Computed values

formula  symmetry  system  method  remark  formation energy [eV/atom]  experiment
ZnFeO2  P4/mmm  -  r²SCAN  -  -1.3  -
Y6ScInN8  C2/m  -  PBEsol  -  -1.6  -
cubic ZrO2  Fm-3m  -  LDA  -  -3.9  ZrO2 (phase not stated): formation enthalpy -1080 kJ/mol (298 K)
ZrTe  P-6m2  -  PBEsol  -  -1.0  -
TiWAl6  C2/m  -  PBE  -  -0.3  -
HfTiNbN3  Imm2  -  PBE  doubtful: it includes the strain energy of another functional's geometry  -1.7  -
TaCrAlC  P63mc  -  r²SCAN  -  -0.3  -
LiHg  R-3m  -  PBEsol  -  -0.3  LiHg (Pm-3m): formation enthalpy -87 kJ/mol, or -0.451 eV/atom (291 K, thermochemical data quoted from Bichowsky and Rossini)
Sc3GaN4  P63mc  -  PET-OMAD-S (machine-learned potential)  -  -1.5  -
H3Cu2O3Cl  R-3m  -  SevenNet-l3i5 (machine-learned potential)  -  -0.8  Cu4Cl2(OH)6 (atacamite, Pnma): formation enthalpy -396.2 kcal/mol
CdZn4S5  I-4m2  -  LDA  -  -0.9  -
HfNb2CN2  P-3m1  -  PBE  doubtful: it includes the strain energy of another functional's geometry  -1.1  -
Ir8GeSi7  R3  -  PBE  -  -0.5  -
Sn5C3Ge2  P3m1  -  optB88-vdW  doubtful: it includes the strain energy of another functional's geometry  0.7  -
CaMg2Cl6  -  sheet  PBEsol  -  -2.1  -
Ca2SbTaO6  P4/mmm  -  r²SCAN  -  -2.5  -